* HfZr2N [Cmc21]: r2SCAN meta-GGA formation energy from the elements -1.0 eV/atom
* BaGd2CuO5 [Pnma]: r2SCAN meta-GGA formation energy from the elements -2.9 eV/atom
* bismuth tungstate [C2/m]: r2SCAN meta-GGA formation energy from the elements -1.8 eV/atom [measured: Bi2WO6 (Pca21): formation enthalpy -1441 kJ/mol (oxide-melt solution calorimetry)]
* BaCdPF [P4/nmm]: r2SCAN+rVV10 formation energy from the elements -2.1 eV/atom
* Ag2HgSiSe4 [I-4]: r2SCAN meta-GGA formation energy from the elements -0.3 eV/atom
* Pd2Au5Zn [Pbam]: r2SCAN meta-GGA formation energy from the elements -0.2 eV/atom
* YZr2S3 [Immm]: r2SCAN meta-GGA formation energy from the elements -1.8 eV/atom
* Ba3AlSb3 [Cmce]: r2SCAN meta-GGA formation energy from the elements -1.1 eV/atom